At the DFT-PBEsol level, a (110) slab of orthorhombic CuNiIrRu (space group Pmm2) (6.5 Å thick film) shows a density of states within about 0.2 eV of the Fermi energy of 1.269 states/eV per atom.
According to DFT-PBEsol, a (001) slab of tetragonal barium peroxide (space group I4/mmm) (16.9 Å thick film) has a calculated bandgap energy of 2.1 eV.
At the DFT (r2SCAN) level, monoclinic ordered Ge0.5Si0.5O2 (space group P2) shows a mean Ge–neighbor distance (4 nearest neighbors) of 1.737 angstrom.
At the DFT-PBEsol level, an isolated sheet of monoclinic PtSnS4 (space group C2/m) (1-layer) shows a calculated bandgap energy of 1.3 eV.
At the r2SCAN+D3(BJ)-ATM level, a substitutional F impurity at the C site in rhombohedral Zr3CN (space group R3c) (1 out of 6) shows a substitutional energy of -2.7 eV.
When bulk PbBr2 (Pnma) is measured, the optical gap is 3.97 eV (8 K, polarized reflectance). According to DFT (LDA), an isolated sheet of hexagonal lead bromide (PbBr2) (space group P6_3mc) (3-layer-thick film) has a calculated lowest direct bandgap of 2.370 eV.
At the DFT-PBEsol level, ScGaInAlO6 (space group Cm) shows a mean Sc–neighbor distance (4 nearest neighbors) of 2.086 angstrom and a mean Ga–neighbor distance (4 nearest neighbors) of 1.847 angstrom.
At the optB86b-vdW level, a (110) slab of cubic InLi (space group Pm-3m) (18.9 Å thick film) shows a density of states within about 0.2 eV of the Fermi energy of 0.341 states/eV per atom.
At the DFT (LDA) level, a substitutional Te impurity at the As site in wurtzite aluminum arsenide (1 out of 18) (remark: doubtful) shows a substitutional energy of 1.2 eV.
According to DFT (LDA), a neutral O-site vacancy (site 3 of 4) in orthorhombic IrRu2TiO8 (space group Cmm2) (24-site supercell) has a mean outward displacement of first-shell atoms from the defect site of -0.139 angstrom and a largest atomic shift in the host crystal of 0.198 angstrom.
According to DFT-PBE, the (110) surface of RePtS2Te2 (space group Imm2) (15.3 Å film) has an electron work function of 5.0 eV.
At the LAK level, γ-lithium aluminate shows a calculated lowest direct bandgap of 5.570 eV.
At the DFT-PBEsol level, the (110) surface of Si3C2Ge (space group C2221) (4.5 Å film) shows a surface energy of 1.3 J/m².
According to DFT-PBEsol, a (010) slab of orthorhombic AuLa (space group Cmcm) (17.0 Å thick film) has a surface energy of 0.8 J/m².
At the DFT-PBE level, rhombohedral Al3GaInAs5 (space group R3m) shows a lattice parameter a of 4.118 angstrom and a c lattice constant of 50.45 angstrom.
According to DFT-PBE, a substitutional Sb impurity at the Si site (next to 4 Hf, 2 Si and 3 Ti) in monoclinic ordered Hf0.5Ti0.5Si (space group P2_1/m) (1 out of 16) has a lattice parameter a of 5.179 angstrom, a cell length b of 3.750 angstrom, a c lattice constant of 6.780 angstrom, a ⟨d⟩ from the doped site to its 9 NNs of 2.771 angstrom and a relative change in volume per atom of 2.166 %.